Hg₂SnSiP₄ (I4̄, tetragonal)
functional: hybrid DFT (HSE06)
calculated direct band gap: 1.20 eV
mass density: 6.03 g/cm³
formation energy ΔEcp relative to the most competing phases: 7 meV atom⁻¹

α′H-C2S (Pnma, orthorhombic)
functional: r2SCAN0
calculated direct band gap: 7.02 eV
mass density: 3.24 g/cm³
formation energy ΔEcp relative to the most competing phases: 37 meV atom⁻¹
experiment: density 2.97 g/cm³ (γ (shannonite))

rubidium sodium cobalt oxide (RbNa₇Co₂O₆) (C2/m, monoclinic)
functional: r2SCAN+U
calculated direct band gap: 1.79 eV

NdBiO2Cl2 (P4mm)
functional: hybrid DFT (HSE06)
remark: 4f levels left out
calculated direct band gap: 3.92 eV

gallium orthophosphate (C222₁, orthorhombic)
functional: hybrid DFT (HSE06)
calculated direct band gap: 6.59 eV
calculated energy gap including spin-orbit interaction: 6.59 eV
experiment: GaPO4 (P3121): band gap 7.1 eV

barium tetraborate (Pmn2₁, orthorhombic)
functional: hybrid DFT (HSE06)
calculated direct band gap: 9.08 eV
calculated energy gap including spin-orbit interaction: 8.70 eV
mass density: 4.59 g/cm³
formation energy ΔEcp relative to the most competing phases: 18 meV atom⁻¹
experiment: BaB4O7 (monoclinic, P21/c): density 3.57 g/cm³ (single crystal)

β-zirconium nitride iodide
functional: hybrid DFT (HSE06)
calculated direct band gap: 2.72 eV

Y4MnTe7 (Cm)
functional: hybrid DFT (HSE06)
calculated direct band gap: 0.81 eV

sodium strontium titanium arsenide (Na₄Sr₂TiAs₄) (Cc, monoclinic)
functional: hybrid DFT (HSE06)
calculated direct band gap: 1.94 eV
mass density: 3.39 g/cm³
formation energy ΔEcp relative to the most competing phases: -19 meV atom⁻¹

wurtzite magnesium telluride
functional: hybrid DFT (HSE06)
calculated direct band gap: 3.38 eV
experiment: band gap 3.49 eV (β, wurtzite, direct)

magnesium cadmium selenide (Mg₂CdSe₃) (Cc, monoclinic)
functional: r2SCANh
calculated direct band gap: 3.02 eV
calculated energy gap including spin-orbit interaction: 2.90 eV
mass density: 4.08 g/cm³
formation energy ΔEcp relative to the most competing phases: 4 meV atom⁻¹

sodium zirconium telluride (Na₂ZrTe₃) (C2/m, monoclinic)
functional: hybrid DFT (HSE06)
calculated direct band gap: 1.55 eV

strontium copper oxide (SrCu₂O₂) (I4₁/amd, tetragonal)
functional: PBE0
calculated direct band gap: 3.91 eV
calculated energy gap including spin-orbit interaction: 3.86 eV
mass density: 5.54 g/cm³
formation energy ΔEcp relative to the most competing phases: -12 meV atom⁻¹
experiment: band gap 3.3 eV, density 5.51 g/cm³ (single crystal, direct density measurement)

YGG (YGG)
functional: hybrid DFT (HSE06)
calculated direct band gap: 5.35 eV
experiment: optical gap 5.5 eV (295 K, absorption onset)

strontium tin selenide (SrSn₃Se₄) (Pm, monoclinic)
functional: hybrid DFT (HSE06)
calculated direct band gap: 0.96 eV

Mg4TiN4 (P-1)
functional: hybrid DFT (HSE06)
calculated direct band gap: 2.90 eV

cadmium orthoarsenate (P2₁/c, monoclinic)
functional: hybrid DFT (HSE06)
calculated direct band gap: 3.71 eV

strontium gallate (P6₃, hexagonal)
functional: r2SCANh
calculated direct band gap: 4.49 eV
calculated energy gap including spin-orbit interaction: 4.49 eV
mass density: 4.81 g/cm³
formation energy ΔEcp relative to the most competing phases: 18 meV atom⁻¹
experiment: SrGa2O4 (phase not stated): optical gap 4.7 eV (optical absorption)

AsCl₂F (Pnma, orthorhombic)
functional: hybrid DFT (HSE06)
calculated direct band gap: 5.48 eV

Au₂SiO₃ (P2₁2₁2₁, orthorhombic)
functional: hybrid DFT (HSE06)
calculated direct band gap: 2.98 eV
mass density: 8.08 g/cm³
formation energy ΔEcp relative to the most competing phases: 237 meV atom⁻¹

sodium silver oxide (NaAg₃O₂) (Ibam, orthorhombic)
functional: hybrid DFT (HSE06)
calculated direct band gap: 1.78 eV
mass density: 6.44 g/cm³
formation energy ΔEcp relative to the most competing phases: -16 meV atom⁻¹

ilmenite sodium bismuthate(V) (R3̄, rhombohedral)
functional: HSE06+D3
calculated direct band gap: 3.01 eV
mass density: 6.80 g/cm³
formation energy ΔEcp relative to the most competing phases: 13 meV atom⁻¹
experiment: density 6.5 g/cm³ (given as relative density)

antifluorite lithia
functional: hybrid DFT (HSE06)
calculated direct band gap: 7.22 eV

lithium aluminum disulfide (I4̄2d, tetragonal)
functional: hybrid DFT (HSE06)
calculated direct band gap: 4.59 eV

SrCdB₂O₅ (C2/c, monoclinic)
functional: r2SCANh
calculated direct band gap: 4.91 eV
mass density: 4.71 g/cm³
formation energy ΔEcp relative to the most competing phases: -9 meV atom⁻¹

CsPrTa2O7 (P4/mmm)
functional: hybrid DFT (HSE06)
remark: 4f levels left out
calculated direct band gap: 4.01 eV

barium yttrium oxide (Pnma, orthorhombic)
functional: PBE0
calculated direct band gap: 5.60 eV
mass density: 5.81 g/cm³
formation energy ΔEcp relative to the most competing phases: -21 meV atom⁻¹

hafnium tin oxide (Hf₃SnO₈) (P1, triclinic)
functional: PBE0
calculated direct band gap: 6.19 eV
mass density: 9.29 g/cm³
formation energy ΔEcp relative to the most competing phases: 35 meV atom⁻¹

cadmium gallium oxide (Cd₄Ga₂O₇) (P6₃/mmc, hexagonal)
functional: hybrid DFT (HSE06)
calculated direct band gap: 0.79 eV

LiBSe₂ (I4̄2d, tetragonal)
functional: hybrid DFT (HSE06)
calculated direct band gap: 2.76 eV
calculated energy gap including spin-orbit interaction: 2.72 eV

SrBON (P2₁/c, monoclinic)
functional: hybrid DFT (HSE06)
calculated direct band gap: 4.81 eV
calculated energy gap including spin-orbit interaction: 4.77 eV

rhombohedral barium titanium oxide (R3m, rhombohedral)
functional: hybrid DFT (HSE06)
calculated direct band gap: 4.33 eV
experiment: BaTiO3 (tetragonal, P4mm): smallest direct gap 3.05 eV (single crystal, 298 K, from k^2 extrapolation, optical absorption edge)